At the SevenNet-0 (machine-learned potential) level, HfWTi2C4 (C2/m) shows a Voigt–Reuss–Hill shear modulus of 108.3 GPa, a VRH Young's modulus of 286.1 GPa, a Poisson's ratio from the Hill-averaged bulk and shear moduli of 0.321, an aggregate compressional wave velocity VP of 6.510 km/s, a polycrystalline shear wave velocity of 3.341 km/s and a Debye temperature (elastic) of 503.5 K.
At the Stillinger-Weber (force field) level, zinc-blende ZnS (biaxially strained by +3% in the (001) plane, cell otherwise fixed) shows a lowest optical-branch frequency at the BZ center (negative for an imaginary mode) of 446.4 cm⁻¹.
At the GW (G0W0 from PBE) level, Pb2ZrHfO6 (R3m) (+1.6% axial strain in the [0001] direction) shows a calculated energy band gap of 3.57 eV.
At the DFT-r2SCAN level, CeOTe (F-43m) shows a calculated energy band gap of 0.87 eV.
At the DFT-PBEsol level, Tl2BiSbSe4 (C2/m) shows a shortest center-to-vertex distance in the Se coordination polyhedron of 2.883 Å and a first-shell Se bond distance (max.) of 3.188 Å.
At the DFT-r2SCAN level, VWN2 (Imm2) (-3% uniaxial strain along [100], other dimensions held) shows a mean NN distance of 2.104 Å, a shortest center-to-vertex distance in the N coordination polyhedron of 2.104 Å and a first-shell N bond distance (max.) of 2.124 Å.
At the PBE+D3 level, Cu2CdSnO4 (C2/m) (ε_biax = -3.6% in the (100) plane) shows a volume of 13.8 Å^3/atom.
According to DFT-PBEsol, ScAlBN3 (P3m1) has a formation energy of -1.01 eV per atom.
At the PET-OMat-S (machine-learned potential) level, Ti3Mo3Al2C4 (P3m1) (ε_biax = -2% in the (10-10) plane) shows a volume of 12.2 Å^3/atom.
According to PBE0@PBE, Cs2ClBr (P4mm) (ε_biax = -1% in the (001) plane) has a calculated energy band gap of 6.36 eV.
According to DFT-PBE, Hg2BiI (R3m) has a volume of 42.7 Å^3/atom.
At the PBE+U level, Sr3FeVO7 (I4mm) shows a maximum spin magnetic moment on a single atom of 4.160 μB.
According to DFT-PBEsol, La2GaAlO6 (P4/mmm) (remark: doubtful) has a hole effective mass (harmonic mean over directions) of 0.904 m_0.
When Si3N4 (Fd-3m) at ambient pressure is measured, the band gap is 5.05 eV. At the PBE0@PBE level, willemite-II Si3N4 (under 16 GPa) shows a calculated Eg (direct) of 6.609 eV.
Measurements on unstrained LaTiO3 (Pm-3m) find a volume of 12.05 Å³/atom (diffraction). According to WC, cubic LaTiO3 (Pm-3m) (+1.2% biaxial strain in the (001) plane) has a volume of 12.2 Å^3/atom.
At the PET-OMAD-S (machine-learned potential) level, Pb2SSe (Imma) shows a B0 of 50 GPa.
According to optB88-vdW, WSSe (P-3m1) (remark: doubtful: it includes the strain energy of another functional's geometry) has a relative energy vs. the P-6m2 ordering with 0% heteroatomic pairs of -0.738 meV per atom.
According to HSE03, In2AlAs3 (Imm2) (on the lattice of In2GaAs3) has a calculated Eg (direct) of 0.978 eV.
At the SevenNet-l3i5 (machine-learned potential) level, TiSe (P63/mmc) (+2.4% biaxial strain in the (0001) plane) (remark: without LO-TO splitting) shows a highest phonon wavenumber at q = 0 (without LO–TO splitting) of 187 cm⁻¹.
At the DFT (LDA) level, Cu2SiO4 (I41/amd) (+0.8% biaxial strain in the (001) plane) shows a calculated energy band gap of 0.00 eV.
According to DFT-r2SCAN, BaSrZr2O6 (R3m) (ε_biax = +2.25% in the (0001) plane) has a calculated Eg (direct) of 3.597 eV.
At the DFT-PBE level, FePt (R-3m) (spins alternating (0001) planes) (remark: doubtful: it includes the strain energy of another functional's geometry) shows a total energy with respect to the ferromagnetically initialised solution of 22.63 meV per Fe atom.
According to rev-vdW-DF2, CdSn3O4 (P4mm) has a calculated density of 6.130 g/cm3, a mean NN distance of 2.230 Å, a lattice constant a of 3.920 Å, a length of lattice vector c of 9.389 Å and a ⟨d⟩ from the Cd site to its 4 NNs of 2.206 Å.
In the lab, GeO2 (rutile, P42/mnm) at ambient pressure shows an optical gap of 5.35 eV (direct-allowed transition). At the GW (G0W0 from PBE) level, GeO2 (P41212) (at 6 GPa) shows a calculated energy band gap of 5.60 eV.